DFT results

Compound; Space group; System; Method; Volume [Å³/atom]; observed
Ba₂GaVO₆; Fm-3m, cubic; -; HSE06 hybrid DFT; 12; -
BaSrZr2O6; Imm2; -2% uniaxial strain along [100]; rigid-ion Morse (force field); 14; -
Ti₂CoAl₃; P6₃/mmc, hexagonal; -; DFT (PBEsol); 14; -
MoNi₇; P-6m2, hexagonal; under biaxial strain of -1% in the (0001) plane; HSE06 hybrid DFT; 11; -
Zr4HfAlN6; C2/m; -; DFT (PBEsol); 13; -
cubic Mn3Ga; Fm-3m; at 3 GPa; SevenNet-l3i5 (machine-learned potential); 12; -
MgSr₂PdO₅; Immm, orthorhombic; -; DFT (PBEsol); 14; -
Pb₄SnSe₃Te₂; I4mm, tetragonal; under biaxial strain of +1% in the (001) plane; DFT (PBEsol); 31; -
Y₂CuAgSe₄; Pm, monoclinic; under biaxial strain of -2.4% in the (001) plane; MACE-MPA-0 (machine-learned potential); 25; -
Ba₃Al₂In₄; C2/m, monoclinic; -; HSEsol; 31; -
Ir3Zn4; R-3m; -; HSE06 hybrid DFT; 15; -
Mg₂NbO₃; C2/m, monoclinic; -; MACE-MPA-0 (machine-learned potential); 10; -
C₃S₈; P-1, triclinic; -; DFT-LDA; 18; volume 20.98 Å³/atom (diffraction)
half-Heusler YNiBi; F-43m; -; DFT (PBEsol); 22; -
trisilver phosphate; P-43m, cubic; -; WC; 14; Ag3PO4 (P-43n): volume 13.68 Å³/atom (diffraction)
RaSr₂PdO₅; Immm, orthorhombic; +0.8% axial strain in the [010] direction; DFT (PBEsol); 15; -
Mg₄Pt₂PdAg; R-3m, rhombohedral; -; rev-vdW-DF2; 16; -
Na₃Ag₃As₂; R-3m, rhombohedral; +2.4% axial strain in the [1-100] direction; PET-OMAD-S (machine-learned potential); 23; -
Co₃Ru₃Al₅Ge; Cmm2, orthorhombic; -; r2SCAN meta-GGA; 12; -
Ni2Ag2Cu3Al3; Cm; at 3 GPa; r2SCAN meta-GGA; 14; -
SrLiSeF; P4/nmm, tetragonal; -; PET-MAD-S 1.6 (machine-learned potential); 19; -
ordered Hg₀.₂₅Cd₀.₂₅Zn₀.₅Te₀.₂₅Se₀.₇₅; Pm, monoclinic; -; DFT (PBEsol); 27; -
CsNaZnS₂; C2/c, monoclinic; -1.5% axial strain in the [100] direction; HSE06 hybrid DFT; 27; -
ThZrTiO6; Cm; +1.6% uniaxial strain along [100]; r2SCAN meta-GGA; 14; -
Hf₂ZrSiO₈; P-42m, tetragonal; -; PET-OMat-S (machine-learned potential); 11; -
Sb₄Se₃; R-3m, rhombohedral; -; rev-vdW-DF2; 28; -
C₅H₄N₂O₂; P2₁/m, monoclinic; under 2 GPa; r2SCAN+rVV10; 9; C5H4N2O2 (P21/m) at ambient pressure: volume 10.17 Å³/atom (293 K, diffraction)
CuAuLi₈; I4₁/a, tetragonal; under biaxial strain of +1% in the (001) plane; optPBE-vdW; 16; -
A15 Nb₃Sb; -; +1% axial strain in the [001] direction; DFT (PBEsol); 18; unstrained Nb3Sb (Pm-3n): volume 18.19 Å³/atom (diffraction)
tin(II) oxide; Pmn2₁, orthorhombic; under biaxial strain of -1.5% in the (100) plane; CHGNet 0.3.0+D3(BJ) (machine-learned potential); 18; unstrained SnO (P4/nmm): volume 17.48 Å³/atom (diffraction)
ordered In₀.₂Al₀.₈P₀.₂Sb₀.₈; I-4, tetragonal; -; MACE-MPA-0 (machine-learned potential); 29; -
ZnRhH₆; R-3, rhombohedral; -; DFT (PBEsol); 7; -